DFT results

| formula | symmetry | case | functional | remark | result | experiment |
|---|---|---|---|---|---|---|
| MgMnPtO4 | Imma | - | DFT (r2SCAN) | - | largest atomic spin magnetic moment 4.420 μB | - |
| Na4RuIrO6 | C2 | - | DFT-PBEsol | - | largest atomic spin magnetic moment 1.158 μB | - |
| tetragonal perovskite PbVO3 | - | - | DFT (r2SCAN) | - | largest atomic spin magnetic moment 0.985 μB | - |
| Mo4AlS8 | F-43m | - | DFT (LDA) | doubtful: the smearing may have much effect on the result | largest atomic spin magnetic moment 0.000 μB | - |
| thiospinel ZnCr2S4 | - | -1.5% uniaxial strain along [001] | DFT-PBE | - | largest atomic spin magnetic moment 2.676 μB; strain energy 1.105 meV per atom; σ (uniaxial, tension positive) -1.300 GPa | - |
| CdVO3 | Cmcm | started as Cmc21 | DFT (r2SCAN) | - | largest atomic spin magnetic moment 1.021 μB; energy difference ΔE with respect to the Cmcm phase 0.00 meV per atom | - |
| Cs2ReCl6 | Fm-3m | - | DFT-PBEsol | - | largest atomic spin magnetic moment 2.286 μB | - |
| FeGaF5 | Cmcm | - | DFT (r2SCAN) | - | largest atomic spin magnetic moment 3.720 μB | - |
| ilmenite-type MnSnO3 | R-3 | - | DFT (r2SCAN) | - | largest atomic spin magnetic moment 4.550 μB | - |
| VCl2 | C2/m | - | WC | - | largest atomic spin magnetic moment 2.354 μB | - |
| Ag2MnSiO5 | P4/nmm | - | PBE+U | - | largest atomic spin magnetic moment 3.940 μB | - |
| ordered MnS0.5Te0.5 | Cm | - | hybrid DFT (HSE06) | - | largest atomic spin magnetic moment 4.255 μB | - |
| MnPSe3 | R-3 | +3% shear strain between [11-20] and [1-100] | rev-vdW-DF2 | - | largest atomic spin magnetic moment 4.116 μB; strain energy 1.794 meV per atom; stress in shear 0.843 GPa | MnPSe3 (R-3): ordered moment 4.67 μB (for Mn, give or take 0.15, at 15 K, by neutron total scattering, on a powder) |
| SrMnSi2O7 | Cmcm | - | PBE+U | - | largest atomic spin magnetic moment 2.780 μB | - |
| NaV5Nb4O18 | Cm | - | PBE+U | - | largest atomic spin magnetic moment 1.890 μB | - |
| γ-HMnO2 | P21/c | - | DFT (r2SCAN) | not the ground state | largest atomic spin magnetic moment 3.795 μB | - |
| MnGeS2 | Pmmm | - | DFT-PBEsol | - | largest atomic spin magnetic moment 4.093 μB | - |
| Cr2SO4F2 | C2/c | - | PBE+U | - | largest atomic spin magnetic moment 3.770 μB | - |
| K3Fe2CoF9 | P4/mmm | - | PBE+U | - | largest atomic spin magnetic moment 3.790 μB | - |
| VOBr | - | sheet, +1% biaxial strain in its plane | DFT (r2SCAN) | - | largest atomic spin magnetic moment 1.543 μB; strain energy 2.028 meV per atom; average in-plane stress (tensile positive) 1.528 N/m | - |
| Cu3VI6O18 | P-1 | - | DFT (r2SCAN) | - | largest atomic spin magnetic moment 1.880 μB | - |
| ordered MnS0.5Se0.5 | C222 | +3.38% shear strain between [001] and [100] | hybrid DFT (HSE06) | - | largest atomic spin magnetic moment 4.396 μB | - |
| VOs3B4 | Cmcm | - | DFT-PBE | - | largest atomic spin magnetic moment 1.270 μB | - |
| KFeSe2 | C2/c | - | DFT-PBE | - | largest atomic spin magnetic moment 2.691 μB | ordered moment 3 μB (powder, for Fe, neutron diffraction) |
| BaFe8Cd3 | I4_1/amd | - | DFT-PBE | - | largest atomic spin magnetic moment 2.600 μB | - |
| MgMn2O4 | I4_1/a | - | r2SCAN0 | not the ground state | largest atomic spin magnetic moment 3.807 μB | - |
| LiMnRhO4 | Imma | -1% uniaxial strain along [100] | PBE+U | - | largest atomic spin magnetic moment 3.019 μB | - |
| Ge3CoP3 | P2_1 | - | DFT-PBE | - | largest atomic spin magnetic moment 0.000 μB | - |
| HfNbTi2O8 | P422 | -1.6% biaxial strain in the (100) plane | DFT-PBEsol | - | largest atomic spin magnetic moment 0.534 μB | - |
| Sr2FeBiO6 | Fm-3m | - | AM05 | not the ground state | largest atomic spin magnetic moment 2.246 μB | - |
| Eu2PtNi6P4 | Pmn2_1 | - | PBE+U | - | largest atomic spin magnetic moment 6.670 μB | - |
| EuNi2Ge2 | I4/mmm | -1.5% uniaxial strain along [110] | DFT-PBE | - | largest atomic spin magnetic moment 6.450 μB; strain energy 1.170 meV per atom; σ (uniaxial, tension positive) -1.371 GPa | - |